{"formula": "TiVO3", "sg": "R3c", "case": "+2% biaxial strain in the (10-10) plane", "xc": "r2SCAN", "volume per atom [Å³ per atom]": 10.5}
{"formula": "AlBN2", "sg": "P-4m2", "xc": "PBE", "volume per atom [Å³ per atom]": 8.2}
{"formula": "Sn2GeSi", "sg": "P-4m2", "xc": "PET-MAD-S 1.6 (machine-learned potential)", "volume per atom [Å³ per atom]": 28.2}
{"formula": "In4TeSeS2", "sg": "P3m1", "case": "+3% isotropic strain within the (0001) plane", "xc": "PBE+D3(BJ)", "volume per atom [Å³ per atom]": 30.1}
{"formula": "SnBiSbSe4", "sg": "R3m", "xc": "rev-vdW-DF2", "volume per atom [Å³ per atom]": 28.0}
{"formula": "TaOS", "sg": "Cmmm", "xc": "SevenNet-0 (machine-learned potential)", "volume per atom [Å³ per atom]": 15.4}
{"formula": "InAl2GaAs3Sb", "sg": "P1", "case": "P1 order with 54% unlike pairs", "xc": "PET-MAD-S 1.6 (machine-learned potential)", "volume per atom [Å³ per atom]": 25.7}
{"formula": "ZrTi3O8", "sg": "C222", "xc": "r2SCAN", "volume per atom [Å³ per atom]": 12.1}
{"formula": "LaNiHgSi", "sg": "Cmmm", "xc": "PET-OMat-S (machine-learned potential)", "volume per atom [Å³ per atom]": 20.8}
{"formula": "TaZrCN", "sg": "Pmm2", "case": "at 4 GPa", "xc": "PBE", "volume per atom [Å³ per atom]": 11.9}
{"formula": "RuTaAg2", "sg": "Imm2", "case": "at 3 GPa", "xc": "PBEsol", "volume per atom [Å³ per atom]": 15.5}
{"formula": "HfZrTi2Se8", "sg": "Pmm2", "xc": "GFN1-xTB (tight binding)", "volume per atom [Å³ per atom]": 24.1}
{"formula": "KNaGeAs2", "sg": "Ima2", "case": "-0.5% isotropic strain within the (001) plane", "xc": "WC", "volume per atom [Å³ per atom]": 28.1}
{"formula": "copper(I) oxide", "sg": "Pn-3m", "xc": "rigid-ion Morse (force field)", "volume per atom [Å³ per atom]": 13.0, "lab value": "volume = 12.96 Å³/atom (diffraction)"}
{"formula": "CuGaCd", "sg": "Pmmm", "xc": "LDA", "volume per atom [Å³ per atom]": 17.1}
{"formula": "Ni3Sb", "sg": "Pm-3m", "xc": "PBE", "volume per atom [Å³ per atom]": 13.0, "lab value": "Ni3Sb (Pmmn): volume = 13.02 Å³/atom (diffraction)"}